tetragonal BaCaSn (P4/nmm) by r2SCAN+rVV10 → atomic volume 38 Å³/atom
monoclinic beryllium tungstate (P2/c) by r2SCAN → atomic volume 10 Å³/atom
rhombohedral LiFe₃PdP₁₂ (R3̄) by r2SCAN → atomic volume 14 Å³/atom
rhombohedral NbIO₆ (R3̄) by r2SCAN → atomic volume 12 Å³/atom
beta-mercuric sulfide (F4̄3m) by r2SCAN+rVV10 → atomic volume 26 Å³/atom [experimental value: volume 25.05 Å³/atom (diffraction)]
monoclinic PbHgP₂Se₆ (Pc) by r2SCAN → atomic volume 26 Å³/atom
cubic cesium tetrathioantimonate (I4̄3m) by r2SCAN → atomic volume 38 Å³/atom [experimental value: Cs3SbS4 (Pnma): volume 36.21 Å³/atom (298 K, diffraction)]
Pt3CdGa2 (P6/mmm) by r2SCAN → atomic volume 18 Å³/atom
ThC2 (P3121) by r2SCAN+rVV10 → atomic volume 15 Å³/atom [experimental value: ThC2 (C2/c): volume 14.69 Å³/atom (diffraction)]
rhombohedral barium nitride hydride (R3̄m) by r2SCAN+rVV10 → atomic volume 23 Å³/atom
rhombohedral Ag₃I₂Cl (R3m) by r2SCAN+D4 → atomic volume 28 Å³/atom
tetragonal beryllium metaphosphate (I4̄2m) by r2SCAN+rVV10 → atomic volume 15 Å³/atom [experimental value: BeP2O6 (P21/c): volume 11.51 Å³/atom (diffraction)]
LiSr2MnH6 (Fm-3m) by r2SCAN+rVV10 → atomic volume 10 Å³/atom
tetragonal Ca₂MgNi₃N₃ (P4₂/mmc) by PBEsol → atomic volume 13 Å³/atom
monoclinic aluminium tantalate (P2/c) by r2SCAN → atomic volume 10 Å³/atom [experimental value: AlTaO4 (C2/m): volume 11.73 Å³/atom (diffraction)]
monoclinic LiLa₂VO₆ (P2₁/c) by r2SCAN → atomic volume 12 Å³/atom